{"compound": "Ag4 Al1 Zn5", "space_group": "P4/mmm", "system": "(110) slab, t_film = 7.9 Å", "method": "LDA", "DOS within ~0.2 eV of EF [states/eV per atom]": 0.325}
{"compound": "trinickel silicide", "space_group": "I4/mmm", "system": "neutral nickel vacancy (V_Ni) (site 1 of 3), 32-atom simulation cell", "method": "r2SCAN", "DOS within ~0.4 eV of EF [states/eV per atom]": 0.880}
{"compound": "cubic perovskite strontium metasilicate", "system": "niobium incorporated on the silicon sublattice (Nb_Si), 1 in every 8 substituted", "method": "HSE06", "theoretical largest spacing between adjacent energy levels near the Fermi level [eV]": 2.707, "theoretical HOMO-LUMO gap [eV]": 1.603, "M_tot per cell [Bohr magnetons]": 1, "largest on-site spin moment [Bohr magnetons]": 0.751}
{"compound": "La2 Mg1", "space_group": "Cmcm", "system": "(001) slab, t_film = 5.7 Å", "method": "SCAN+rVV10", "remark": "doubtful: it includes the strain energy of another functional's geometry", "surface energy σ [J/m2]": 0.84}
{"compound": "KLaGeSe4", "space_group": "P21", "system": "neutral Se vacancy (site 2 of 4), 28-atom cell, from the pure elements", "method": "mBEEF", "remark": "doubtful: it includes the strain energy of another functional's geometry", "energy of formation [eV]": 1.47}
{"compound": "Al4 As1 In4 P5 Sb2", "space_group": "P1", "method": "HSE06", "CBM effective mass [m_e]": 0.15}
{"compound": "perovskite calcium iridate", "system": "(001) slab, t_film = 5.3 Å", "measured": "bulk CaIrO3 (post-perovskite, Cmcm): band gap 0.34 eV (resistivity)", "method": "PBEsol", "theoretical band gap [eV]": 0.00}
{"compound": "Hf1 Pt3 Se5 Te3", "space_group": "P3m1", "method": "HSE06+D3(BJ)", "DOS within ~0.4 eV of EF [states/eV per atom]": 0.218}
{"compound": "La2 Mn1 Ni3 Si4", "space_group": "P-4m2", "method": "r2SCAN", "magnetic moment per atom [μB/atom]": 0.31}
{"compound": "Ge1 Te2 Y3", "space_group": "C2/m", "system": "(010) slab, t_film = 12.7 Å", "method": "PBEsol", "electron work function [eV]": 3.51}
{"compound": "Cu2 Mo1 Ti5", "space_group": "I4/mmm", "system": "neutral molybdenum vacancy (V_Mo), 32-atom supercell, referenced to the pure elements", "method": "BEEF-vdW", "remark": "doubtful: it includes the strain energy of another functional's geometry", "energy of formation [eV]": 2.52}
{"compound": "Cu2 Mg1 S4 Si1", "space_group": "Pmn2_1", "system": "palladium incorporated on the copper sublattice (Pd_Cu), 1 in every 8 substituted", "measured": "undoped Cu2 Mg1 S4 Si1 (Pmn21): band gap 3.2 eV (powder, UV/Vis/NIR diffuse reflectance)", "method": "TM", "theoretical largest spacing between adjacent energy levels near the Fermi level [eV]": 1.465, "theoretical HOMO-LUMO gap [eV]": 0.234}
{"compound": "Nb1 Se1 Si1", "space_group": "P4/nmm", "system": "sheet, 1 monolayer", "method": "OFR2", "remark": "doubtful: it includes the strain energy of another functional's geometry", "E_form [eV/atom]": -0.70}
{"compound": "B5 Nb1 Zr5", "space_group": "C2/m", "method": "r2SCAN", "DOS within ~0.4 eV of EF [states/eV per atom]": 0.468}
{"compound": "Ag4ZnIn2", "space_group": "C2/m", "system": "(100) surface, 11.6 Å film", "method": "HSE06", "remark": "doubtful", "DOS within ~0.2 eV of EF [states/eV per atom]": 0.357}
{"compound": "Al6 Co2 Ni3 Ru1", "space_group": "P2/m", "system": "(100) slab, t_film = 6.0 Å", "method": "BLYP", "magnetic moment per atom [μB/atom]": 0.00}
{"compound": "Ir5 Mo1 Ti4", "space_group": "P4/mmm", "system": "(110) slab, t_film = 6.1 Å", "method": "r2SCAN", "electron work function [eV]": 4.46}
{"compound": "Hf2 Nb1 S8 Sn1", "space_group": "P2/m", "system": "nitrogen incorporated on the sulfur sublattice (N_S) (next to 1 Hf and 2 Sn), 1 in every 16 substituted", "method": "rVV10", "DOS within ~0.4 eV of EF [states/eV per atom]": 0.216}
{"compound": "Ni1 O2 Sb1", "space_group": "C222_1", "system": "(010) slab, t_film = 8.4 Å", "method": "r2SCAN", "magnetic moment per atom [μB/atom]": 0.24}
{"compound": "B1 Ni6 Sc2", "space_group": "Fm-3m", "method": "PBEsol", "remark": "doubtful: the average over energy may be far from the value at the Fermi level itself, and can even change the other way", "DOS within ~0.4 eV of EF [states/eV per atom]": 0.481}
{"compound": "C2 V3", "space_group": "Cmcm", "method": "r2SCAN", "atomic volume [Å³/atom]": 9.7}
{"compound": "selenium", "system": "(001) film, ~11 Å thick, outermost Se replaced by S", "method": "HSE12s", "electron work function [eV]": 4.91}
{"compound": "Ti3Ni4Ge2Si2", "space_group": "C2/m", "system": "Zn substituting for Ni, 1 in 12", "method": "AM05", "remark": "doubtful: it includes the strain energy of another functional's geometry", "energy of substitution [eV]": 1.48}
{"compound": "Br1 F2 Hg1 Rb1", "space_group": "P2_1/m", "system": "(110) slab, t_film = 3.9 Å", "method": "LDA", "ionization potential (IP) [eV]": 6.81}